Calculated properties

[DFT-r2SCAN] Al9Rh2Cu4 in R3: heat of formation = -0.5 eV/atom
[DFT-PBEsol] VW2Ta2C5 in I4/mmm: heat of formation = -0.3 eV/atom
[MACE-MPA-0 (machine-learned potential)] Ti2V2Si3 in C2/m: heat of formation = -0.5 eV/atom
[BEEF-vdW] stannite SnHgCu2Se4 in I-42m (remark: doubtful: it includes the strain energy of another functional's geometry): heat of formation = -0.2 eV/atom
[DFT-PBEsol] In7P6As in R3m: heat of formation = -0.2 eV/atom
[DFT-HSE06] Ag9Cu in P4/mmm (remark: doubtful: it includes the strain energy of another functional's geometry): heat of formation = 0.0 eV/atom
[DFT (LDA)] BaSiO3 in R-3m: heat of formation = -3.4 eV/atom; vs observed: BaSiO3 (P212121): formation enthalpy = -1623.6 kJ/mol, or -3.3655 eV/atom (298 K)
[vdW-DF-cx] BiCuSF2 in Cmcm (remark: doubtful: it relaxed to a cell whose proportions differ from the given one's by over 8%): heat of formation = -1.4 eV/atom
[DFT-r2SCAN] Sn3Hg2CdAg6S6Se6 in P1: heat of formation = -0.3 eV/atom
[r2SCAN+rVV10] MgHf2Ir3 in P4/mmm: heat of formation = -0.9 eV/atom
[MACE-MPA-0+D3(BJ) (machine-learned potential)] HgZn5Se2Te4 in P3: heat of formation = -0.4 eV/atom
[DFT (LDA)] Zr2HfCo6Si6 in Fmmm (remark: doubtful: it includes the strain energy of another functional's geometry): heat of formation = -0.9 eV/atom
[DFT (LDA)] Ga2AlAsTeS2 in Cm (remark: doubtful: it includes the strain energy of another functional's geometry): heat of formation = -0.5 eV/atom
[DFT-HSE06] ordered Cs1.5K0.5ScInO4 in C2/m: heat of formation = -2.1 eV/atom
[r2SCAN+rVV10] Hf4FeSi in P4/mcc: heat of formation = -0.3 eV/atom
[DFT-r2SCAN] V2MoWO10 in P-4 (remark: doubtful: it includes the strain energy of another functional's geometry): heat of formation = -2.4 eV/atom
[MACE-MPA-0 (machine-learned potential)] Ir3RhCo4Al8 in P4/mmm: heat of formation = -0.8 eV/atom
[DFT-r2SCAN] Ba2TeH2 in I4/mmm: heat of formation = -1.2 eV/atom
[SevenNet-l3i5 (machine-learned potential)] iridium trifluoride in R-3c: heat of formation = -1.3 eV/atom; vs observed: formation enthalpy = -1013 kJ/mol for Ir2F6 (0 K)
[DFT (LDA)] LaScCo2GeSi in Imm2 (remark: doubtful: it includes the strain energy of another functional's geometry): heat of formation = -0.7 eV/atom
[r2SCAN+rVV10] AgY5 in P4/mmm (remark: doubtful: it includes the strain energy of another functional's geometry): heat of formation = -0.1 eV/atom
[DFT-HSE06] NbTa2P3 in R32 (remark: doubtful: it includes the strain energy of another functional's geometry): heat of formation = -1.1 eV/atom
[DFT-HSE06] ordered Cd0.2Hg0.8Te in I-4: heat of formation = -0.3 eV/atom
[DFT-r2SCAN] In4As3PS4 in Cm: heat of formation = -0.4 eV/atom